At the r2SCAN+rVV10 level, Ag₂HfTe₃ [C2/m] shows a mass per unit volume of 7.80 g cm⁻³, an energy above the lowest-energy combination of other phases of 22 meV atom⁻¹ and an E_coh of 3.92 eV atom⁻¹.
According to DFT-r2SCAN, Y₂Ag₂Zn [Immm] (no spin) has a ΔEf of -0.27 eV atom⁻¹.
According to DFT-r2SCAN, AuBe [P2₁3] has a computed energy gap of 0.00 eV. In the lab, AuBe (P213) shows a band gap of 0 eV (a metal, no gap).
According to DFT-r2SCAN, La5Bi3 [P63/mcm] has an elongation of the Wulff shape of 1, a flatness of the equilibrium crystal habit of 1.08, a Wulff area ratio A_{hkl}/A_total for the dominant form of 40 %, an average surface energy of the equilibrium crystal shape of 0.745 J/m², a nanoparticle formation energy (size 5 nm) of -0.797 eV atom⁻¹ and a sphericity of the Wulff shape of 0.95.
At the DFT-HSE06 level, Na₂Sn₄O₉ [P-3c1] shows a computed minimum vertical gap between the valence and conduction bands of 3.46 eV.
At the DFT-HSE06 level, CuCdAsO₄ [Cmcm] shows a computed minimum vertical gap between the valence and conduction bands of 1.87 eV and a bandgap calculated with spin–orbit coupling (SOC) of 1.12 eV.
According to G0W0 with spin-orbit coupling, Cs₂SnTe₄ [Pnma] has a computed energy gap of 1.35 eV.
At the r2SCAN+rVV10 level, Cu₂AlBS₄ [I-4] shows a ΔEf of -0.71 eV atom⁻¹.
At the DFT-HSE06 level, Ge₂Te₂S [Cmc2₁] shows a computed energy gap of 0.00 eV.
According to DFT-r2SCAN, ZnZr4N3 [P63/mmc] has a mass per unit volume of 6.94 g cm⁻³, an energy above the lowest-energy combination of other phases of 62 meV atom⁻¹, an E_coh of 6.33 eV atom⁻¹ and a DOS at EF of 0.41 per eV per atom.
According to DFT-r2SCAN, Na₆Pb₃P₄S₁₆ [R3m] has a shear modulus of 14 GPa and an elastic modulus (E) of 36 GPa.
At the r2SCAN+rVV10 level, ZnBeTe₂ [Pna2₁] shows a mean atomic volume of 25.2 Å³ per atom.